First-principles data

half-Heusler YPdSb by DFT-r2SCAN => cell volume per atom 23.7 Å3/atom
Sr$_{4}$Mo$_{3}$O$_{10}$ (I4/mmm) by DFT-r2SCAN => mass density 5.87 g/cm³, energy relative to competing phases -1 meV/atom, E$_{coh}$ 5.77 eV/atom, D(E$_{F}$) 0.17 per eV per atom
Na$_{7}$AgPd$_{4}$Te$_{7}$Se (Cm) by DFT-r2SCAN => cell volume per atom 26.2 Å3/atom
Mn3CoNi2 (C2/m) by DFT-r2SCAN => shear modulus of elasticity 71 GPa, Young modulus 182 GPa
MnAlO$_{3}$ (Pnma) by DFT-HSE06 => computed band-gap energy 3.33 eV
scheelite-type yttrium orthovanadate by DFT-r2SCAN => cell volume per atom 11.8 Å3/atom; vs experiment: YVO4 (I41/amd): volume 13.28 Å³/atom (diffraction)
Ni$_{2}$Fe$_{3}$Te$_{3}$ (Cmcm) by DFT-r2SCAN => site magnetic moment (max.) 3.14 μ_B, spontaneous magnetization 0.00 T, unsigned degree of spin polarisation at E$_{F}$ 0.00 %, energy by which FM order is favored over the best competing order -47 meV per magnetic atom
ScGaN2 (P3m1) by DFT-r2SCAN => net spin moment 0.00 μB/atom
Li5Co5Fe2Al2O14 (P2/m) by r²SCAN+U => cell volume per atom 8.8 Å3/atom
Ge$_{3}$MoO$_{8}$ (C2/m) by DFT-HSE06 => computed band-gap energy 1.91 eV
LiMnP (R$\bar{3}$m) by DFT-r2SCAN => spin-spiral energy gain over the lowest collinear state 3.2 meV per magnetic atom, twist rate of the spin spiral 339 ° per nm, spin-spiral period 11 angstrom, angular deviation δθ from collinearity for the nearest twisted spin pair in the magnetic spiral 69 °
BaGeTeO$_{6}$ (P312) by AFQMC on cohesion (with the RPA's size correction) => E$_{coh}$ (AFQMC) 4.74 eV/atom, relative correlation contribution to the cohesive energy 48 %
Sc$_{2}$Si$_{2}$N$_{4}$Se (R$\bar{3}$) by r²SCAN+rVV10 => heat of formation -1.60 eV/atom
K$_{4}$Ti$_{2}$NH$_{2}$OF$_{15}$ (P1) by DFT-r2SCAN => mass density 2.67 g/cm³, energy relative to competing phases 24 meV/atom, E$_{coh}$ 4.38 eV/atom
SrSnC (P21/m) by DFT-r2SCAN => mass density 4.82 g/cm³, energy relative to competing phases 12 meV/atom, E$_{coh}$ 4.74 eV/atom, D(E$_{F}$) 0.26 per eV per atom
In$_{2}$Ti$_{4}$N$_{5}$ (R$\bar{3}$m) by DFT-r2SCAN => net spin moment 0.00 μB/atom
Mn$_{4}$Ni$_{3}$PdCu$_{8}$ (P4/mmm) by DFT-r2SCAN => site magnetic moment (max.) 3.79 μ_B, spontaneous magnetization 0.00 T, unsigned degree of spin polarisation at E$_{F}$ 0.00 %, energy by which FM order is favored over the best competing order -86 meV per magnetic atom
NiScGa$_{2}$S$_{5}$ (R3m) by r²SCAN+rVV10 => heat of formation -1.09 eV/atom
CrHf$_{31}$N$_{16}$ (Pm) by DFT-r2SCAN => shear modulus of elasticity 118 GPa, Young modulus 294 GPa
Mg$_{2}$GaSbN$_{4}$ (Pmn2$_{1}$) by DFT-r2SCAN => heat of formation -0.56 eV/atom
ZrVZn (Pmma) by DFT-r2SCAN => site magnetic moment (max.) 1.24 μ_B, spontaneous magnetization 0.00 T, unsigned degree of spin polarisation at E$_{F}$ 0.00 %
Bi$_{2}$O$_{3}$ (bismuth oxide) (Pnma) by DFT-r2SCAN => cell volume per atom 16.6 Å3/atom; vs experiment: Bi2O3 (P-421c): volume 16.88 Å³/atom (diffraction)
CsBeVS$_{3}$ (Cmcm) by DFT-HSE06 => computed E$_{g}$^dir 2.07 eV, mass density 3.61 g/cm³
MgNi$_{4}$S$_{5}$ (Amm2), ISPIN = 1 by r²SCAN+rVV10 => cell volume per atom 14.7 Å3/atom
ScMoN$_{2}$ (P3m1) by DFT-r2SCAN => net spin moment 0.00 μB/atom
BaCuGaP$_{2}$ (Cmc2$_{1}$) by DFT-HSE06 => net spin moment 0.00 μB/atom
Cr3ReO8 (P-3m1) by DFT-r2SCAN => shear modulus of elasticity 130 GPa, Young modulus 316 GPa
LiFe$_{21}$O$_{32}$ (C2) by r²SCAN+U => net spin moment 0.46 μB/atom
BaCu$_{2}$Ni$_{2}$F$_{12}$ (Pn$\bar{3}$) by r²SCAN+U => cell volume per atom 13.8 Å3/atom
In$_{2}$VAsSe$_{6}$ (P$\bar{1}$) by r²SCAN+rVV10 => heat of formation -0.61 eV/atom
ordered Mg$_{0.25}$Hg$_{0.75}$O (C2/m) by r²SCAN+rVV10 => net spin moment 0.00 μB/atom
PaMn$_{2}$Ge$_{2}$ (I4/mmm) by DFT-r2SCAN => computed band-gap energy 0.00 eV